Simulation summary

At the PBE+D3(BJ) level, 3R-GaSe (+1% biaxial strain parallel to (0001)) shows a harmonic mean of the directional hole effective masses of 0.167 m_e, an E(ε) − E(0) of 1.427 meV per atom and an average in-plane normal stress (+ tensile, − compressive) of 1.042 GPa. Experiment gives GaSe (phase not stated) a hole mass of 0.5 m_e (density-of-states, approximate value, p-type, Hall constant).
At the PBE level, YSc3Al2N6 (space group C2) (-2% biaxial strain in the (001) plane) shows a unit-cell parameter a of 5.423 Å, a lattice constant b of 9.196 Å, a lattice parameter c of 5.550 Å, a ρ_calc of 4.632 g/cm^3, an avg. NN distance rNN of 2.123 Å and a minimum distance from N to its nearest neighbors of 2.033 Å.
At the PET-OMAD-S (machine-learned potential) level, AlB2P3 (space group R32, No. 155) shows a mean atomic volume of 15 Å³/atom.
According to PBE+D3(BJ), In2Ga2S3Se (space group P3m1, No. 156) (+1.5% biaxial strain parallel to (0001)) has a mean atomic volume of 25 Å³/atom.
At the revPBE level, IrPtSi2 (space group P2_1/m, No. 11) shows an electronic density of states near the Fermi level (within about 0.2 eV) of 0.138 states/eV per atom.
According to PBEsol, BaAg2Ga (space group R-3m, No. 166) has an E_f of -0.2 eV per atom.
According to rev-vdW-DF2, a 2D form of Sn2Ge2SSe3 has a unit-cell parameter a of 4.006 Å, a lattice constant b of 4.391 Å, an avg. NN distance rNN of 2.591 Å, an out-of-plane distance between the outermost atoms of 8.341 Å, a minimum distance from Ge to its nearest neighbors of 2.417 Å and a maximum first-shell Ge–neighbour separation r_max of 2.654 Å.
At the PBEsol level, Cs2CuSbF6 (space group P4/mmm) shows an isotropic shear modulus μ (Hill approximation) of 13.43 GPa, a polycrystalline Young's modulus (Hill) of 34.77 GPa, a second-order elastic constant C11 of 94.98 GPa, a second-order elastic constant C12 of 40.26 GPa, a second-order elastic constant C13 of 17.19 GPa and a second-order elastic constant C33 of 16.80 GPa.
At the PET-OMat-S+D3(BJ) (machine-learned potential) level, wurtzite InN (sheared by +2.4% between the [0001] and [1-100] axes) shows an E(ε) − E(0) of 1.485 meV per atom and a shear stress τ of 1.229 GPa.
At the PBEsol level, Ru3Co (space group Pmm2, No. 25) (at the lattice parameters of Ru3Ir) shows an electronic density of states near the Fermi level (within about 0.2 eV) of 1.096 states/eV per atom, a spin polarization ratio near the Fermi energy of 0.10 % and a maximum site-projected spin moment of 0.734 μ_B.
At the PBE+D3(BJ) level, TiPtS4 (space group P2/m, No. 10) shows a calculated lowest direct band-gap energy E_dir of 0.371 eV.
At the PBEsol level, CsNiCl3-type CsCdBr3 shows a mean atomic volume of 34 Å³/atom. As measured, CsCdBr3 (P63mc) has a volume of 34.87 Å³/atom (293 K, diffraction).
At the PBE level, Cs2LiCoF6 (space group R-3m, No. 166) shows a total magnetic moment per atom of 0.4 μB per atom.
At the LDA level, TiN (space group P6_3/mmc, No. 194) shows an electronic density of states near the Fermi level (within about 0.2 eV) of 0.563 states/eV per atom.
According to r2SCAN+rVV10, Ge8SiC (space group Imm2, No. 44) has an E_f of 0.3 eV per atom.
At the PBE level, Mo2Ru3Co (space group Cm, No. 8) shows an E_f of 0.1 eV per atom.
At the PBEsol level, Al5PAs4 (space group R3m, No. 160) (-0.5% biaxial strain parallel to (0001)) shows a strain perpendicular to the (0001) plane of 0.275 %.
According to revPBE, ZrSiC2 (space group P6_3mc, No. 186) has a mean atomic volume of 14 Å³/atom.
At the r2SCAN+rVV10 level, SnZnO2 (space group P2_1/m, No. 11) shows a harmonic mean of the directional hole effective masses of 1.334 m_e.
According to PET-OMat-S (machine-learned potential), CSi7 (space group Amm2, No. 38) has a mean atomic volume of 18 Å³/atom.
According to rigid-ion Morse (force field), rock-salt ZnO (space group Fm-3m) (+0.8% biaxial strain in the (001) plane) has an E(ε) − E(0) of 1.232 meV per atom and an average in-plane normal stress (+ tensile, − compressive) of 2.664 GPa.
According to MACE-MPA-0 (machine-learned potential), MoNbCo4 (space group F-43m, No. 216) has an isotropic shear modulus μ (Hill approximation) of 68.41 GPa, a polycrystalline Young's modulus (Hill) of 185.3 GPa, a second-order elastic constant C11 of 301.0 GPa, a second-order elastic constant C12 of 167.3 GPa, a second-order elastic constant C44 of 69.47 GPa and a VRH Poisson's ratio of 0.354.
According to WC, In2Ga2SbBi3 (space group Pm, No. 6) (-1.2% biaxial strain parallel to (001)) has a calculated bandgap energy of 0.0 eV.
At the MACE-MPA-0 (machine-learned potential) level, TiTaSi2 (space group Pmm2, No. 25) shows an isotropic shear modulus μ (Hill approximation) of 47.12 GPa, a polycrystalline Young's modulus (Hill) of 124.5 GPa, a VRH Poisson's ratio of 0.321, a longitudinal sound velocity vl (polycrystalline) of 4.787 km/s, a shear sound speed (polycrystalline) of 2.458 km/s and a ΘD (elastic) of 331.1 K.